With HSE06, we obtain for CdZn₃Te₄ (P4̄m2, no. 115) a calculated direct gap E_g,dir of 1.988 eV. With DSH, we obtain for cubic monocalcium silicate perovskite a calculated direct gap E_g,dir of 8.368 eV. With DD-RSH-CAM, we obtain for AgBiF4 (P4/mmm) a calculated direct gap E_g,dir of 6.174 eV. Calculations on YSc₂GaN₄ (Pm, no. 6) (on the lattice of YIn2GaN4) with GW (G₀W₀@PBEsol) yield a calculated direct gap E_g,dir of 3.344 eV. With PBE0, we obtain for half-Heusler TiIrAs (-0.5% biaxial strain in the (001) plane) a calculated direct gap E_g,dir of 2.260 eV. With WC, we obtain for Zr₂Pt₂SnSi (R3m, no. 160) (on the lattice of Zr2Pt2GeSi) a calculated direct gap E_g,dir of 1.425 eV. With DSH, we obtain for Mg₃Al₂O₆ (R3m, no. 160) (on the lattice of Mg3Ga2O6) a calculated direct gap E_g,dir of 6.959 eV. Calculations on beta-beryllia (-1.2% biaxial strain in the (100) plane) with PBEsol yield a calculated direct gap E_g,dir of 7.238 eV. In experiments on unstrained BeO (wurtzite, P63mc), the band gap is 10.6 eV. Calculations on SnZr₃S₈ (C2/m, no. 12) with HSE06+D3(BJ) yield a calculated direct gap E_g,dir of 1.406 eV. Calculations on MgZn₂S₃ (P3m1, no. 156) (on the lattice of MgZn2Se3) with HSE06 yield a calculated direct gap E_g,dir of 2.873 eV. With r2SCAN0, we obtain for AgIn₃As₂Se₂ (P4̄m2, no. 115) a calculated direct gap E_g,dir of 1.261 eV. Calculations on Sr₂TlInBr₅Cl (P1, no. 1) with PBEsol yield a calculated direct gap E_g,dir of 3.458 eV. Calculations on pyrite-type RuS2 (Pa-3) (at 3 GPa) with TASK yield a calculated direct gap E_g,dir of 1.286 eV. In experiments on RuS2 (Pa-3) at ambient pressure, the smallest direct gap is 1.85 eV. With DD-RSH-CAM+SOC, we obtain for KRbMgZn₂Se₄ (Cm, no. 8) a calculated direct gap E_g,dir of 3.576 eV. With HSE06, we obtain for BaSrCa₂Ge₂ (Pmn2₁, no. 31) (on the lattice of BaSrCa2Sn2) a calculated direct gap E_g,dir of 0.789 eV. With HSE06, we obtain for Cd₃Hg₂Se₅ (I4̄m2, no. 119) (+2% uniaxial strain along [100], other dimensions held) a calculated direct gap E_g,dir of 0.643 eV, an elastic strain energy of 2.782 meV per atom and a uniaxial stress (tension positive) of 1.512 GPa. With DD-r2SCANH, we obtain for MgZnO₂ (P4/mmm, no. 123) a calculated direct gap E_g,dir of 5.773 eV. Experiment gives MgZnO2 (alloy, P63mc) a band gap of 4.5 eV (film). With HSE06, we obtain for aluminium selenide (R3̄c, no. 167) (on the lattice of Cr2Se3) a calculated direct gap E_g,dir of 2.541 eV. Measurements on unstrained Al2Se3 (wurtzite, P63mc) find a band gap of 3.1 eV (298 K). Calculations on Li₄CdN₂ (R3̄m, no. 166) with PBEsol yield a calculated direct gap E_g,dir of 1.527 eV. Calculations on HfZr₂TiO₈ (P4̄2m, no. 111) (-0.5% biaxial strain in the (100) plane) with HSE06 yield a calculated direct gap E_g,dir of 5.145 eV. Calculations on Mg₂Cd₅S₇ (R3m, no. 160) with r2SCAN+rVV10+SOC yield a calculated direct gap E_g,dir of 1.902 eV. With PBE0, we obtain for MgZn₂O₃ (P3m1, no. 156) (at 15 GPa) a calculated direct gap E_g,dir of 3.914 eV. Experiment gives MgZn2O3 (alloy, P63mc) a band gap of 3.99 eV (film, optical transmission). Calculations on Ba4Zr3PbO12 (Im-3m) (+1.6% uniaxial strain along [111], other dimensions held) with HSE06 yield a calculated direct gap E_g,dir of 3.838 eV, an elastic strain energy of 3.151 meV per atom and a uniaxial stress (tension positive) of 4.177 GPa. Calculations on CdHgZn₄Te₆ (P3m1, no. 156) with DSH+SOC yield a calculated direct gap E_g,dir of 1.247 eV.